{"formula": "Cs2TaOCl5", "sg": "No. 107", "xc": "DD-RSH-CAM", "theoretical smallest direct gap [eV]": 6.208}
{"formula": "C4O2Se4", "sg": "No. 14", "case": "at 6 GPa", "xc": "BEEF-vdW", "theoretical smallest direct gap [eV]": 2.273}
{"formula": "Sn4ZnSe2Te3", "sg": "No. 160", "case": "on the lattice of Sn4CdSe2Te3", "xc": "AM05", "theoretical smallest direct gap [eV]": 0.569}
{"formula": "K2MgCl2I2", "sg": "I4/mmm", "xc": "MN12-SX", "theoretical smallest direct gap [eV]": 4.756, "median energy of the optical transitions [eV]": 9.070}
{"formula": "Rb2GeSe2O8", "sg": "No. 166", "xc": "DFT (PBEsol)", "theoretical smallest direct gap [eV]": 3.377}
{"formula": "In3Ga4AlAs8", "sg": "No. 6", "case": "+2% biaxial strain in the (010) plane, other dimensions held", "xc": "CAM-B3LYP", "theoretical smallest direct gap [eV]": 2.635}
{"formula": "Ca4Nb2O9", "sg": "No. 176", "xc": "LC-ωPBE", "theoretical smallest direct gap [eV]": 11.46}
{"formula": "C6H6S6", "sg": "No. 14", "case": "+2.4% uniaxial strain along [010], other dimensions held", "xc": "r²SCANh", "remark": "doubtful: a control may not isolate what it is meant to, or may not be quite as described", "theoretical smallest direct gap [eV]": 3.392}
{"formula": "Br3F", "sg": "Cmc21", "xc": "sX-LDA", "theoretical smallest direct gap [eV]": 2.771, "hole mass (harmonic mean over directions) [m_e]": 3.208}
{"formula": "BeZn3S2Se2", "sg": "No. 160", "xc": "GW (G₀W₀@r²SCAN)", "theoretical smallest direct gap [eV]": 3.293}
{"formula": "WTeO6", "sg": "Cmmm", "case": "-0.8% biaxial strain in the (100) plane", "xc": "PBE0@PBE", "theoretical smallest direct gap [eV]": 3.705}
{"formula": "CuInI4", "sg": "No. 12", "xc": "r²SCAN+D3(BJ)", "theoretical smallest direct gap [eV]": 0.427}
{"formula": "Bi2SbGaS6", "sg": "No. 160", "case": "at 3 GPa", "xc": "HSE06+D3(BJ)", "theoretical smallest direct gap [eV]": 0.805, "hole mass (harmonic mean over directions) [m_e]": 0.284}
{"formula": "CuScSeTe", "sg": "No. 160", "case": "-1.5% uniaxial strain along [11-20]", "xc": "DFT-LDA", "remark": "doubtful: the gap is so narrow that the bands may be crossed or inverted", "theoretical smallest direct gap [eV]": 0.799}
{"formula": "MgC2", "sg": "No. 136", "xc": "r²SCAN50", "theoretical smallest direct gap [eV]": 6.597}
{"formula": "CS2", "sg": "No. 64", "case": "at 2 GPa", "xc": "GW (G₀W₀@r²SCAN)", "theoretical smallest direct gap [eV]": 4.924}
{"formula": "ScSb3S2Se2Te2", "sg": "No. 8", "xc": "rev-vdW-DF2", "theoretical smallest direct gap [eV]": 0.563}
{"formula": "WSeTe", "case": "sheet", "xc": "DFT (PBEsol)", "theoretical smallest direct gap [eV]": 1.494}
{"formula": "C10H4Cl4N2O2", "sg": "No. 15", "case": "at 3 GPa", "xc": "rVV10", "theoretical smallest direct gap [eV]": 2.501}
{"formula": "C17Fe5PdO16", "sg": "No. 2", "xc": "r²SCAN+D3(BJ)", "theoretical smallest direct gap [eV]": 1.771}
{"formula": "RbLiH2Br2Cl2", "sg": "No. 5", "xc": "HSE06 hybrid DFT", "theoretical smallest direct gap [eV]": 5.652, "hole mass (harmonic mean over directions) [m_e]": 1.727}
{"formula": "post-perovskite MgGeO3", "case": "at 4 GPa", "observed": "MgGeO3 (Pbca) at ambient pressure: optical gap 5.68 eV (polycrystal, 295 K, diffuse reflectance)", "xc": "TASK", "theoretical smallest direct gap [eV]": 4.922}
{"formula": "ordered AlAs0.2Sb0.8", "sg": "No. 82", "xc": "DFT-LDA", "theoretical smallest direct gap [eV]": 1.273}
{"formula": "Cd2Zn4S5Te", "sg": "P3", "case": "-1.5% biaxial strain in the (0001) plane", "xc": "HSE06 hybrid DFT", "theoretical smallest direct gap [eV]": 2.656}